compound & space group & case & method & remark & result & expt. \\
\hline
NiSi & Pmmn & -2.4% [010] uniaxial strain & DFT-PBEsol & - & distance from nickel to the furthest atom in its first coordination sphere 2.643 Å; average transverse strain 1.244 % & - \\
ZrTiSrPbO$_6$ & F$\bar{4}$3m & same cell size and shape as BaSrTiZrO$_6$ & DFT-PBEsol & - & lowest optical phonon frequency at Γ (imaginary shown as negative) -130.3 cm⁻¹; direction-averaged optical dielectric constant 6.517 & - \\
ZnGeAs$_2$ & R3m & [1$\bar{1}$00]–[0001] shear strain: +5.4% & DFT-PBEsol & doubtful: the k-mesh, or the interpolation on it, may be too coarse & average DOS within approximately ±0.2 eV of the Fermi level 0.158 states/eV per atom; average Fermi velocity 4.778 10⁵ m/s & - \\
cubic RuSrO$_3$ & - & - & DFT-PBEsol & - & cell volume per atom 12.0 Å3/atom & RuSrO3 (Pnma): volume 12.08 Å³/atom (diffraction) \\